First-principles data

Crystal; Symmetry; Case; Method; Remark; Result; experiment
ordered Hf0.6Zr0.4N; C2/m, No. 12; -; LAK; doubtful: it includes the strain energy of another functional's geometry; energy of formation -1.8 eV per atom; -
Co2HgTm2; P4/mbm, No. 127; -; GGA-PBE; -; "lattice constant a 7.037 Å; lattice constant c 3.849 Å"; -
tin diselenide (SnSe2); -; isolated sheet, on the lattice of PtSe2; GGA-PBEsol; -; ionization potential 5.7 eV; -
tetragonal N3Nb4; -; -; r²SCAN; -; density of states within about 0.2 eV of the Fermi level 0.371 states/eV per atom; -
zirconium germanate (ZrGeO4); P-4m2, No. 115; -; GGA-PBEsol; -; mean electron mass 0.26 electron masses; -
GaInTe3; Cc, No. 9; -; MACE-MPA-0 (machine-learned potential); -; volume 34 Å³ per atom; -
reidite (SiZrO4); I41/a; at 3 GPa; rigid-ion Morse (force field); -; enthalpy relative to the P-4m2 structure -682.6 meV/atom; -
BGaPSb; R3m, No. 160; -; GGA-PBE; doubtful: it includes the strain energy of another functional's geometry; energy of formation 0.0 eV per atom; -
titanium orthosilicate (TiSiO4); Cmmm, No. 65; -; MS2; -; computed smallest direct gap 1.482 eV; -
ordered Hf0.25Zr0.75O2; Pm, No. 6; +1.2% biaxial strain in the (001) plane; GGA-PBEsol; -; "longest distance from Zr to its first shell of neighbours 2.253 Å; strain normal to the (001) plane -1.112 %"; -
ZrWC; P3m1; -; r²SCAN; -; "density of states within about 0.2 eV of the Fermi level 0.319 states/eV per atom; mean Fermi velocity 2.204 10⁵ m/s"; -
AsNa2NbO6; R32, No. 155; -; GGA-PBE; -; energy of formation -1.5 eV per atom; -
GeO10Zr4; Immm, No. 71; -; rigid-ion Morse (force field); -; lowest optical phonon at the zone centre (negative if imaginary) -147.7 cm⁻¹; -
Li2MnF6; P-3m1; +1% biaxial strain in the (0001) plane; GGA-PBEsol; -; "largest spin moment on one atom 2.726 μB; energy relative to the unstrained cell 0.236 meV/atom; mean in-plane stress, positive in tension 1.105 GPa"; -
ordered In2S2.5Se0.5; C2, No. 5; -; LDA; -; computed band gap 0.2 eV; -
niobium diselenide (NbSe2); -; isolated sheet; GGA-PBEsol; -; density of states within about 0.2 eV of the Fermi level 0.693 states/eV per atom; -
BiSbSeTe2; -; isolated sheet; HSE; -; electron affinity 4.3 eV; -
NaNbSSe; P-6m2, No. 187; -0.75% uniaxial strain along [0001]; MACE-MPA-0 (machine-learned potential); -; "energy relative to the unstrained cell 0.357 meV/atom; uniaxial stress, positive in tension -0.784 GPa"; -
Ga2LaO6Y; P4/mmm, No. 123; -; GGA-PBEsol; -; mean electron mass 0.54 electron masses; -
NaVO2; C2/m; +1% biaxial strain in the (001) plane, other dimensions held; GGA-PBEsol; -; net moment 0.0 μB per atom; -
ordered Hf0.5Zr0.5N; P4/mmm, No. 123; -; optB88-vdW; -; "density of states within about 0.2 eV of the Fermi level 0.312 states/eV per atom; mean Fermi velocity 9.999 10⁵ m/s"; -
AuCs2F6Pd; Fm-3m, No. 225; -; GGA-PBE; -; volume 18 Å³ per atom; -
Na2Mn2AsBi; P4mm; -; GGA-PBE; -; "density of states within about 0.2 eV of the Fermi level 0.618 states/eV per atom; spin polarisation near the Fermi level -22.99 %; largest spin moment on one atom 3.694 μB"; -
ordered ZnS0.5Se0.5; P3m1, No. 156; +2% biaxial strain in the (11-20) plane; GGA-PBEsol; -; mean electron mass 0.12 electron masses; -
Fe2AlO4 spinel; Fd-3m; -; GGA-PBE; doubtful: the average over energy may be far from the value at the Fermi level itself, and can even change the other way; spin polarisation near the Fermi level -92.33 %; -
MgH4ZnO4; P2/m; +1.2% biaxial strain in the (100) plane; PBE+D3(BJ); -; "lowest optical phonon at the zone centre (negative if imaginary) 145.1 cm⁻¹; mean electronic relative permittivity 2.997; long-wavelength refractive index (mean over directions) 1.731"; -
W3MoO8; P-6m2; -; GGA-PBEsol; doubtful: it includes the strain energy of another functional's geometry; energy of formation -2.0 eV per atom; -
hcp Hf; P63/mmc; -1.5% biaxial strain in the (10-10) plane; GGA-PBE; -; volume 22 Å³ per atom; unstrained Hf (P63/mmc): volume = 22.38 Å³/atom (diffraction)
carbon dioxide (CO2); P4_2/mnm, No. 136; -; PBE0; -; computed band gap 2.8 eV; -
ClPbSb; P3m1, No. 156; -; GGA-PBEsol; -; volume 31 Å³ per atom; -
SiSnTa; P3_212, No. 153; -; GGA-PBEsol; -; computed band gap 0.0 eV; -
TaTi; Pmm2, No. 25; -; PET-MAD-S 1.6 (machine-learned potential); -; volume 18 Å³ per atom; -